Ir2Mg4GeSi [P-6m2], (11-20) slab, film thickness 8.4 Å by HSE06 → mean density of states in a window of roughly ±0.2 eV centred on E_F 0.239 states/eV per atom
Cu5Au2Pd4 [C2/m], (001) slab, film thickness 11.6 Å by PBEsol → mean density of states in a window of roughly ±0.2 eV centred on E_F 0.394 states/eV per atom
Sc3Ir2Ga4 [C2/m], (100) surface, 8.5 Å film by r²SCAN → mean density of states in a window of roughly ±0.2 eV centred on E_F 0.664 states/eV per atom
Zn6RhY2 [P-3m1], (11-20) slab, film thickness 8.4 Å by HSE12s → mean density of states in a window of roughly ±0.2 eV centred on E_F 0.512 states/eV per atom
Cu3Ag2 [R-3m], (0001) slab, film thickness 10.7 Å by r²SCAN → mean density of states in a window of roughly ±0.2 eV centred on E_F 0.280 states/eV per atom
Cu2Mg2Ca [C2/m], (001) slab, film thickness 10.0 Å by MS-B86bl → mean density of states in a window of roughly ±0.2 eV centred on E_F 0.448 states/eV per atom
L12 Ir3Ti by r²SCAN+rVV10 → mean density of states in a window of roughly ±0.2 eV centred on E_F 0.636 states/eV per atom, Fermi velocity averaged over the Fermi surface 4.972 10⁵ m/s
SrNiGa3 [I4mm], (100) surface, 8.5 Å film by HSE12s → mean density of states in a window of roughly ±0.2 eV centred on E_F 0.467 states/eV per atom
FeNi3 [P4/mmm] by PBEsol+SOC → mean density of states in a window of roughly ±0.2 eV centred on E_F 1.202 states/eV per atom, largest atomic spin magnetic moment 2.559 Bohr magnetons, maximum absolute local orbital moment 0.055 Bohr magnetons [experiment: FeNi3 (Pm-3m): ordered moment 2.75 μB (for Fe, neutron diffraction)]
Ni3CoFe [Cmcm], (010) slab, film thickness 17.3 Å by PBEsol → mean density of states in a window of roughly ±0.2 eV centred on E_F 0.980 states/eV per atom, spin polarization near the Fermi level -66.16 %, largest atomic spin magnetic moment 2.715 Bohr magnetons
WCoNi2 [I4/mmm], (100) surface, 5.2 Å film by HSE03 (remark: doubtful: the cells may be in different spin or electronic states, so their differences needn't come from the stated change) → mean density of states in a window of roughly ±0.2 eV centred on E_F 0.480 states/eV per atom
Pt4CuAl3 [Fmmm], (100) surface, 4.0 Å film by PBEsol → mean density of states in a window of roughly ±0.2 eV centred on E_F 0.416 states/eV per atom
Au2MgCa [R-3m], (11-20) slab, film thickness 7.0 Å by HSE06 → mean density of states in a window of roughly ±0.2 eV centred on E_F 0.329 states/eV per atom
Zn3ZrY2 [P-3m1], (10-10) slab, film thickness 8.4 Å by HSE06 → mean density of states in a window of roughly ±0.2 eV centred on E_F 0.722 states/eV per atom
MnCu2Ga [Fm-3m], (110) surface, 8.3 Å film by PBEsol → mean density of states in a window of roughly ±0.2 eV centred on E_F 0.462 states/eV per atom, largest atomic spin magnetic moment 3.915 Bohr magnetons
In2Sn5 [Immm], (100) surface, 6.7 Å film by GAM (remark: doubtful) → mean density of states in a window of roughly ±0.2 eV centred on E_F 0.507 states/eV per atom
Co3RhMn4 [I4/mmm] by HSE06 → mean density of states in a window of roughly ±0.2 eV centred on E_F 0.451 states/eV per atom, spin polarization near the Fermi level -45.77 %, largest atomic spin magnetic moment 3.814 Bohr magnetons
Sn2Sr5, film with its surfaces parallel to the (001) planes, thickness: approx. 8 Å by LDA → mean density of states in a window of roughly ±0.2 eV centred on E_F 0.702 states/eV per atom
GaCu2Ni3 [Cmmm], (100) slab, film thickness 5.5 Å by PBEsol (remark: doubtful) → mean density of states in a window of roughly ±0.2 eV centred on E_F 0.978 states/eV per atom
Ga3AuSc4 [P4/mmm] by r²SCAN+D3(BJ)-ATM → mean density of states in a window of roughly ±0.2 eV centred on E_F 0.634 states/eV per atom
CuAu4Pd3 [C2/m] by r²SCAN → mean density of states in a window of roughly ±0.2 eV centred on E_F 0.346 states/eV per atom
MnKSb [P4/nmm], (100) slab, film thickness 6.8 Å by r²SCAN (remark: not the ground state) → mean density of states in a window of roughly ±0.2 eV centred on E_F 0.430 states/eV per atom, spin polarization near the Fermi level 56.91 %, largest atomic spin magnetic moment 3.634 Bohr magnetons
InCu8 [I4/mmm], (100) slab, film thickness 7.8 Å by r²SCAN (remark: doubtful) → mean density of states in a window of roughly ±0.2 eV centred on E_F 0.268 states/eV per atom
InZnSr4 [P4/mmm], (110) slab, film thickness 5.6 Å by SOGGA → mean density of states in a window of roughly ±0.2 eV centred on E_F 0.988 states/eV per atom